First-principles data

## hexagonal Mg<sub>2</sub>RbCsCl<sub>6</sub> [P-6m2, #187], biaxially strained by -2% in the (0001) plane
DFT (PBE) results
cell volume per atom: 28.0 Å^3/atom

## orthorhombic NiPtCoW [Pmmm, #47]
optB88-vdW results
D(E) averaged from about 0.2 eV below to about 0.2 eV above E<sub>F</sub>: 1.308 states/eV per atom

## trigonal AlY<sub>2</sub>InN<sub>4</sub> [P3m1, #156]
GW (G0W0@PBE) results
calculated bandgap: 1.84 eV

## monoclinic Ga<sub>4</sub>CaO<sub>7</sub> [C2/c, #15], (001) in-plane biaxial strain of +2%, no out-of-plane cell relaxation
HSE06@PBE results
calculated minimum vertical band gap: 3.925 eV

## cubic Si<sub>5</sub>Ge<sub>3</sub> [P-43m, #215], at p = 2 GPa
hybrid DFT (HSE06) results
calculated minimum vertical band gap: 1.017 eV

## hexagonal zirconium nitride [P6<sub>3</sub>/mmc, #194], biaxially strained by +1.6% in the (0001) plane
PET-OMAD-S (machine-learned potential) results
strain energy E<sub>s</sub>: 9.243 meV/atom
⟨σ<sub>∥</sub>⟩ (tension positive): 7.845 GPa

## alpha-silicon nitride, shear strain of +4.5% between the [11-20] and [0001] directions
DFT (PBE) results
mean nearest-neighbour (NN) spacing: 1.738 Å
smallest first-neighbour distance of silicon: 1.727 Å
distance from silicon to the furthest atom in its first coordination sphere: 1.768 Å

## NiAs-type MoN [P63/mmc], +2.25% biaxial strain in the (11-20) plane
PET-OMAD-S (machine-learned potential) results
strain energy E<sub>s</sub>: 19.89 meV/atom
⟨σ<sub>∥</sub>⟩ (tension positive): 14.46 GPa

## tetragonal MoReO<sub>6</sub> [P4/nmm, #129], biaxially strained by -1.5% in the (001) plane
DFT (PBEsol) results
D(E) averaged from about 0.4 eV below to about 0.4 eV above E<sub>F</sub>: 0.176 states/eV per atom

## NaFeF3 [Cmcm], spins ferromagnetic
PBE0 results
total magnetic moment per atom: 0.80 μB per atom

## tetragonal Ba<sub>3</sub>O<sub>2</sub>Se [I4/mmm, #139], using the Ba<sub>3</sub>O<sub>2</sub>S cell parameters
DFT (PBEsol) results
calculated bandgap: 1.41 eV

## rhombohedral Zn<sub>3</sub>CdS<sub>2</sub>Se<sub>2</sub> [R3m, #160]
DFT (r2SCAN) results
cell length a: 3.987 Å
lattice constant c: 39.29 Å
ρ: 4.886 g/cm³
mean nearest-neighbour (NN) spacing: 2.394 Å
smallest first-neighbour distance of sulfur: 2.326 Å
distance from sulfur to the furthest atom in its first coordination sphere: 2.505 Å

## CrTaTe4 [P2/m, monoclinic], -1% uniaxial strain along [010]
DFT (LDA) results
D(E) averaged from about 0.2 eV below to about 0.2 eV above E<sub>F</sub>: 0.410 states/eV per atom
spin polarization around the Fermi energy: -3.80 %
maximum spin magnetic moment on a single atom: 2.663 μ_B

## antiperovskite Ca<sub>3</sub>NBi
HSE06@PBE results
calculated minimum vertical band gap: 1.324 eV

## Cu3AsS4 [Pmn21], -0.75% biaxial strain in the (001) plane
vdW-DF2 results
cell volume per atom: 20.8 Å^3/atom
lab value: unstrained Cu3AsS4 (Pmn21): volume = 18.37 Å³/atom (diffraction)

## zirconium disulfide, two-dimensional structure, -1.5% in-plane biaxial strain
HSE06@PBE results
calculated minimum vertical band gap: 2.329 eV

## hexagonal V<sub>4</sub>HoB [P6/mmm, #191]
DFT (PBE) results
cell volume per atom: 15.0 Å^3/atom

## BaPb2As2O8 [P1]
DFT (PBEsol) results
cell length a: 5.605 Å
lattice constant b: 5.768 Å
lattice constant c: 7.616 Å
ρ: 6.947 g/cm³
mean nearest-neighbour (NN) spacing: 1.886 Å
smallest first-neighbour distance of lead: 2.322 Å

## trigonal Sn<sub>2</sub>VS<sub>6</sub> [P-3m1, #164]
DFT (LDA) results
remark: doubtful: the average over energy may be far from the value at the Fermi level itself, and can even change the other way
D(E) averaged from about 0.2 eV below to about 0.2 eV above E<sub>F</sub>: 0.320 states/eV per atom

## monoclinic Mg<sub>3</sub>CdO<sub>4</sub> [Cm, #8]
DFT (PBE) results
average electron effective mass: 0.29 mₑ

## Mo<sub>2</sub>S<sub>3</sub>Se, two-dimensional structure
HSE06@PBE results
calculated bandgap: 2.07 eV

## monoclinic PbSnSi<sub>2</sub>P<sub>2</sub>As<sub>2</sub> [Cm, #8], using the SnPbGe<sub>2</sub>P<sub>2</sub>As<sub>2</sub> cell parameters
DFT (PBE) results
D(E) averaged from about 0.4 eV below to about 0.4 eV above E<sub>F</sub>: 0.308 states/eV per atom

## HfZr2VS8 [P3m1]
LAK results
maximum spin magnetic moment on a single atom: 1.359 μ_B

## ordered InAl0.5Ga0.5O3 [R3], +2.4% biaxial strain in the (0001) plane
PET-OMAD-S+D3(BJ) (machine-learned potential) results
cell volume per atom: 11.0 Å^3/atom